Simulation summary

Task: estimate the HSE06 result for a free-standing 2D crystal of Cl6FeSc (+2% biaxial strain in its plane).
Answer: largest local spin magnetic moment μ_spin 4.084 μB

Task: estimate the LDA result for MnV2O6 (manganese metavanadate) (No. 12) (at 8 GPa).
Answer: largest local spin magnetic moment μ_spin 3.799 μB

Q: What does PBE give for Co8P5Sr (No. 59)?
A: The largest local spin magnetic moment μ_spin is 0.000 μB.

Task: estimate the PBE result for AuCo3Si6 (No. 166).
Answer: largest local spin magnetic moment μ_spin 0.000 μB

Q: What does HSEsol give for NdAlO3 (R-3c)?
A: The largest local spin magnetic moment μ_spin is 2.839 μB.

Q: What does r2SCAN give for cubic calcium manganate (at 5 GPa)?
A: The largest local spin magnetic moment μ_spin is 2.629 μB.
As measured, CaMnO3 (perovskite, Pnma) at ambient pressure has an ordered moment of 2.7 μB (for Mn, 97% of Mn as Mn4+).

Task: estimate the PBE+U result for AgCr5O8 (No. 53).
Answer: largest local spin magnetic moment μ_spin 3.100 μB

Task: estimate the LDA result for ReTe4Ti (No. 187) (at 2 GPa) (remark: doubtful).
Answer: largest local spin magnetic moment μ_spin 0.000 μB

Q: What does PBE give for Mn3Pt5SbSn (No. 166)?
A: The largest local spin magnetic moment μ_spin is 3.900 μB.

Q: What does PBE+U give for Cr3MgO8Y (No. 8)?
A: The largest local spin magnetic moment μ_spin is 2.950 μB.

Q: What does PBE give for low-temperature 2H-barium manganite?
A: The largest local spin magnetic moment μ_spin is 2.658 μB.
Experiment gives it an ordered moment of 1.31 μB (for Mn, at 1.7 K, by neutron diffraction, on a powder).

Q: What does PBE+U give for BaMn10O17Sr2 (No. 166)?
A: The largest local spin magnetic moment μ_spin is 4.460 μB.

Q: What does PBEsol give for LiNbO3-type manganese(II) titanate (at 2 GPa)?
A: The largest local spin magnetic moment μ_spin is 4.126 μB.
As measured, MnTiO3 (R3c) at ambient pressure has an ordered moment of 3.9 μB (for Mn, 2 K, neutron diffraction).

Task: estimate the r2SCAN result for F7FeInSr (No. 15).
Answer: largest local spin magnetic moment μ_spin 3.690 μB

Task: estimate the AM05 result for NaFeO2 (sodium ferrite) (No. 12) (+0.8% biaxial strain in the (100) plane).
Answer: largest local spin magnetic moment μ_spin 3.795 μB
As measured, unstrained NaFeO2 (β, Pna21) has an ordered moment of 4.2 μB (for Fe, 290 K).

Q: What does PBE+U give for Ag2F8Li3Mn (No. 8)?
A: The largest local spin magnetic moment μ_spin is 3.860 μB.

Task: estimate the PBEsol result for CdMnO6Sn2 (No. 146).
Answer: largest local spin magnetic moment μ_spin 4.488 μB

Task: estimate the PW91 result for defect chalcopyrite manganese thiogallate.
Answer: largest local spin magnetic moment μ_spin 4.498 μB

Task: estimate the PBEsol result for Cr2LaO6Y (No. 146).
Answer: largest local spin magnetic moment μ_spin 2.236 μB

Task: estimate the HSE06 result for a free-standing 2D crystal of FeH2O2 (+0.5% biaxial strain in its plane).
Answer: largest local spin magnetic moment μ_spin 3.513 μB

Task: estimate the AM05 result for Cu2NiSe3 (No. 187).
Answer: largest local spin magnetic moment μ_spin 0.001 μB

Task: estimate the LDA result for AuCrO2 (No. 166) (at 10 GPa).
Answer: largest local spin magnetic moment μ_spin 2.708 μB

Task: estimate the PBEsol result for HfTi2VO8 (Cm).
Answer: largest local spin magnetic moment μ_spin 0.684 μB

Task: estimate the r2SCAN result for F10FeGa2Mn (No. 12) (+3% biaxial strain in the (001) plane).
Answer: largest local spin magnetic moment μ_spin 4.129 μB